First-principles data

- TaAs$_{2}$ in C2/m, No. 12: r2SCAN (remark: without LO-TO splitting) highest zone-center phonon 275 cm-1 [expt.: highest zone-centre phonon = 286.3 cm⁻¹ (monoclinic, single crystal, 10 K, polarized Raman scattering)]
- Sn$_{3}$SSe$_{3}$Te$_{2}$ in P3m1, No. 156: BEEF-vdW volume 31 Å³/atom
- Pb$_{4}$GeTe$_{5}$ in Immm, No. 71: PET-OMat-S (machine-learned potential) formation energy -0.3 eV/atom
- Ga$_{2}$AlNAs$_{2}$ in Imm2, No. 44: PET-MAD-S 1.6 (machine-learned potential) volume 18 Å³/atom
- AlFe in Imma, No. 74: r2SCAN (remark: without LO-TO splitting) highest zone-center phonon 379 cm-1
- IrLaCa$_{2}$Sr in P4/mmm, No. 123: HSE06 theoretical band gap 0.0 eV
- Ba$_{6}$SeTe$_{3}$S$_{2}$ in C2, No. 5: PET-MAD-S 1.6 (machine-learned potential) shear modulus (Hill average) 22.09 GPa, Young's modulus (Hill average) 54.97 GPa, Poisson's ratio (Hill average) 0.244, longitudinal speed of sound in a polycrystal 3.675 km/s, transverse speed of sound in a polycrystal 2.139 km/s, elastic Debye temperature 208.9 K
- AgCuIn2Te4 in I-42m: HSE06 electron effective mass 0.07 m_e
- WHfSi$_{2}$C$_{4}$ in P3m1, No. 156: PBEsol lowest optical phonon at the zone centre (negative if imaginary) 50.45 cm⁻¹
- KRhS2 in R-3m: PBEsol formation energy -0.8 eV/atom
- Ta$_{2}$TiC$_{2}$ in Immm, No. 71: SevenNet-0 (machine-learned potential) volume 13 Å³/atom
- ordered K$_{0.5}$Rb$_{0.5}$AgO$_{2}$ in Amm2, No. 38, 10 GPa: PBEsol (remark: without LO-TO splitting) highest zone-center phonon 632 cm-1